As measured, NbB2 (P6/mmm) has an electron–phonon coupling constant of 0.36 (polycrystal, by McMillan's formula, McMillan formula from calorimetric Tc and Debye temperature). When AlB2-type NbB2 (P6/mmm) is calculated with linear response in r2SCAN, the λep is 0.81.

We ran an optimally tuned hybrid (PBE-based) on Sr3Al2As4 (C2/c) and found that its tuned short-range Fock exchange fraction α is 28.5 % and its Wannier spread Ω of the orbital used for tuning is 3.47 Å².

We ran DFT (r2SCAN) on MnCoAl5 (P4/mmm) (remark: the magnetic order is undecided) and found that its maximum on-site magnetic moment is 3.48 Bohr magnetons, its saturation magnetic polarisation Js is 0.39 T, its Fermi-level spin polarization magnitude is 6 % and its energetic preference for ferromagnetism over the lowest-lying alternative ordering is 2 meV per magnetic atom.

When the (10-13) face of Ba3(BO3)As (P63/mmc) is calculated with r2SCAN+rVV10 (remark: may be polar), the E_surf is 0.84 J m-2.

We ran hybrid DFT (HSE06) on Pb4HfTi3O12 (I4mm) and found that its bandgap calculated with spin–orbit coupling (SOC) is 3.25 eV, its crystal density is 8.19 g/cc and its formation energy ΔEcp relative to the most competing phases is 23 meV/atom.

When MnNiSb2 (P-3m1) is calculated with DFT (r2SCAN), the maximum on-site magnetic moment is 3.85 Bohr magnetons, the saturation magnetic polarisation Js is 0.00 T, the Fermi-level spin polarization magnitude is 0.00 % and the energetic preference for ferromagnetism over the lowest-lying alternative ordering is -39 meV per magnetic atom.

When ZrPdGe (Pnma) is calculated with r2SCAN, from the Fermi surface, the average unscreened plasma frequency is 0.94 eV.

When CuHg2GaS4 (I-4) is calculated with Boltzmann equation in the hybrid HSE06, the wave-like tunneling fraction of κL at 300 K from the Boltzmann transport equation with HSE06 is 7.14 %, the κL,max/κL,min at 300 K (HSE06, BTE) is 1.13, the lattice thermal conductivity along the least conductive direction at 300 K (BTE, HSE06) is 1.32 W/(m·K), the average phonon broadening relative to mode frequency at 300 K from the BTE with the HSE06 hybrid functional is 3.59 % and the Tr(κph)/3 at 300 K at the HSE06 level is 1.43 W/(m·K).

We ran DFT (r2SCAN) on Y3MgIn2 (P-3m1) and found that its bulk modulus K is 58 GPa.

We ran r2SCAN+rVV10 on sphalerite-type cadmium telluride and found that its largest squared coupling factor of the longitudinal thickness mode is 0.2 %, its largest d33 over all crystal orientations is 2.6 pC/N, its e33,max is 0.10 C/m2, its max. clamped-film piezoelectric constant e31,f is 0.09 C/m2, its maximum piezoelectric voltage constant g33 is 28.0 mV m/N and its maximum piezoelectric energy-harvesting FOM (e31,f)²/(ε_0ε_r) is 0.1 GPa.

When Cu13Al3 (Amm2) is calculated with DFT (r2SCAN), the fraction of the positive contribution to thermal expansion canceled by modes with negative Grüneisen parameters at 300 K (r2SCAN) is 0.00 % and the fully quasi-harmonic mean linear thermal expansivity at T = 300 K computed with r2SCAN is 16.3 ×10⁻⁶ K⁻¹.

When In3Te2 (R-3m) is calculated with r2SCAN+rVV10, the atomic volume is 30.1 Å³ per atom.